First-principles data

InAl4Sb5 [Imm2] | DFT (LDA) | formation energy per atom -0.18 eV atom⁻¹
Nb [Fddd] | GFN1-xTB (tight binding) (remark: doubtful: it relaxed to a cell whose proportions differ from the given one's by over 8%; without LO-TO splitting) | top zone-centre optical mode 133 cm-1
BaRhIrAl2 [I-4m2] | DFT (LDA) | DOS within ~0.2 eV of EF 0.260 states/eV per atom
alpha′-Ag3In [Pm-3m], +1% uniaxial strain along [111], other dimensions held | WC (remark: without LO-TO splitting) | top zone-centre optical mode 163 cm-1
Zn2ZrO4 [Pbam] | DFT-PBEsol (remark: without LO-TO splitting) | top zone-centre optical mode 670 cm-1
Cr2Pt3 [I4/mmm], on the lattice of V2Pt3 | PET-OMat-S (machine-learned potential) | min. optical phonon freq. at Γ (imag. as negative) 60.35 cm-1
Sc2CSb [P63/mmc] | TM | DOS within ~0.2 eV of EF 0.281 states/eV per atom
spinel Ge3N4, -1% uniaxial strain along [001] | PET-OMAD-S (machine-learned potential) (remark: without LO-TO splitting) | top zone-centre optical mode 824 cm-1; vs experiment: unstrained Ge3N4 (Fd-3m): highest zone-centre phonon 856 cm⁻¹ (powder, Raman spectroscopy)